| Compound | Space group | Case | Method | Remark | Result | expt. |
|---|---|---|---|---|---|---|
| O3-CoLiO2 | - | - | r2SCAN+U | - | lattice parameter a 2.807 Å; lattice parameter c 14.002 Å | a = 2.816, c = 14.053 Å (layered rhombohedral, hexagonal setting, powder XRD) |
| spinel ZnCr2S4 | Fd-3m | - | rev-vdW-DF2 | in its own antiferromagnetic order | magnetic moment per atom 0.00 μB/atom | saturation moment per atom = 0.8571 μB (single crystal, in a saturating field, 1.5 K, pulsed-field magnetisation) |
| chalcopyrite AlAgSe2 | I-42d | - | BLYP | - | lattice parameter a 6.148 Å; lattice parameter c 11.300 Å | a = 5.95, c = 10.71 Å (experiment) |
| antifluorite Mg2Si | - | - | revPBE+D3 | - | isotropic shear modulus 51.6 GPa; E_iso 121 GPa; isotropic Poisson ratio ν 0.170; C11 129 GPa; C12 27.0 GPa; C13 27.0 GPa | shear modulus = 47.6 GPa (Voigt average from measured stiffnesses), Young's modulus = 120 GPa (antifluorite), Poisson's ratio = 0.18, C11 = 121 GPa (300 K), C12 = 22 GPa (single crystal, 298 K, adiabatic) |
| zircon-type VHoO4 | - | - | r2SCAN+D3 | - | B0 151 GPa | bulk modulus = 143 GPa (powder, high-pressure X-ray diffraction in argon) |
| Fe4LaSb12 | Im-3 | - | DFT-PBE | - | B0 87 GPa | bulk modulus = 89 GPa (skutterudite, 298 K, 99% dense) |
| Heusler Ru2HfSn | Fm-3m | - | rev-vdW-DF2 | - | average volume per atom 16.4 A^3/atom | - |
| ottemannite Sn2S3 | Pnma | - | DFT-r2SCAN | - | average volume per atom 24.9 A^3/atom | volume = 23.28 Å³/atom (diffraction) |
| WOCl4 | I4 | - | HSE06+D3 | D3 may have made this false | lattice parameter a 8.411 Å; lattice parameter c 3.920 Å | a = 8.48, c = 3.995 Å (crystal structure determination) |
| Cu3KS2 | C2/m | - | DFT-PBE | - | computed minimum direct band gap 0.52 eV | band gap = 1.46 eV (powder, UV-vis absorption) |
| rhombohedral PbCs4Br6 | - | - | HSE06+D3 | - | highest Γ-point phonon frequency including LO-TO splitting 133 cm⁻¹ | - |
| yellow-phase PbCsI3 | - | - | PBE0 | - | E_f -1.17 eV/atom | formation enthalpy = -538.9 kJ/mol (solution calorimetry in DMSO) |
| rock salt RbCl | - | - | DFT-HSE06 | - | computed band gap Eg 6.18 eV | band gap = 8.3 eV |
| ZnNa2Ge2S6 | Cc | on the r2SCAN structure | r2SCAN0 | - | computed band gap Eg 4.42 eV | band gap = 3.25 eV |
| Pb2V3O18Se5 | Pnma | - | r2SCAN+D3 | - | V spin moment 0.70 μ_B | - |
| Mo2FeRbO8 | P-3m1 | - | rVV10 | - | Fe spin moment 3.76 μ_B | Mo2FeRbO8 (P-3): ordered moment = 3.9 μB (for Fe) |
| ReK2H9 | P-62m | on the r2SCAN structure | r2SCANh | - | computed minimum direct band gap 6.44 eV | - |
| VAgCs2S4 | Fddd | - | rev-vdW-DF2 | - | average volume per atom 30.3 A^3/atom | volume = 30.87 Å³/atom (diffraction) |
| ZrCl3 | P63/mcm | - | BEEF-vdW | - | magnetic moment per atom 0.00 μB/atom | - |
| Ta2Ba3Se9 | P21/c | - | r2SCAN, corrected for spin-orbit coupling | - | E_f -1.51 eV/atom | - |
| AlB2-type ScB2 | P6/mmm | - | RPBE | - | lattice parameter a 3.162 Å; lattice parameter c 3.552 Å | a = 3.15, c = 3.504 Å (single crystal, 213 K, single-crystal X-ray diffraction) |
| AlN | - | - | HSEsol | - | computed minimum direct band gap 5.68 eV | band gap = 6.2 eV (adamantine, 300 K) |
| cubic TiC | - | - | rVV10 | - | isotropic shear modulus 175 GPa; E_iso 424 GPa; isotropic Poisson ratio ν 0.211; C11 495 GPa; C12 119 GPa; C13 119 GPa | shear modulus = 186 GPa (face centered cubic), Young's modulus = 462 GPa (298 K), Poisson's ratio = 0.17 (sound velocity), C11 = 500 GPa (cubic, single crystal, 298 K), C12 = 113 GPa |
| AlNb2C MAX phase | - | - | r2SCAN+D3 | - | isotropic shear modulus 124 GPa; E_iso 305 GPa; isotropic Poisson ratio ν 0.234; C11 336 GPa; C12 111 GPa; C13 127 GPa | shear modulus = 117 GPa, Young's modulus = 286 GPa (polycrystal, ultrasonic speeds of sound), Poisson's ratio = 0.21 |